DFT results

crystal & symmetry & theory & computed band gap Eg [eV] & experimental value \\
\hline
monoclinic ordered Mg₀.₂₅Zn₀.₇₅S & C2, #5 & HSE06 hybrid DFT & 2.96 & Mg0.25Zn0.75S (alloy, P63mc): band gap 3.95 eV (film, 300 K, optical transmission) \\
orthorhombic calcium pentafluoroaluminate & Cmcm, #63 & HSE06 hybrid DFT & 8.79 & - \\
Ta2S5 & C2/m & HSE06 hybrid DFT & 0.99 & - \\
tetragonal Mg1 Ni1 O4 Zr1 & P4₁22, #91 & r2SCAN+U & 2.88 & - \\
rhombohedral Mn1 O3 Zr1 & R3c, #161 & HSE06 hybrid DFT & 4.54 & - \\
trigonal Hf1 Mn1 N2 & P3m1, #156 & HSE06 hybrid DFT & 2.24 & - \\
orthorhombic Cd2 O3 Sr1 & Cmcm, #63 & HSE06 hybrid DFT & 1.97 & - \\
ZnMn3Te4 & I-42m & HSE06 hybrid DFT & 2.62 & - \\
SrAg3GaSe4 & Pnma & r2SCAN meta-GGA & 1.06 & - \\
Fe2ScSbS5 & P21/m & HSE06+D3 & 1.63 & - \\
triclinic Cu3 O14 P4 Pd1 & P1̄, #2 & HSE06 hybrid DFT & 3.46 & - \\
Ba3Sn3Bi4 & P21/m & r2SCAN meta-GGA & 0.00 & - \\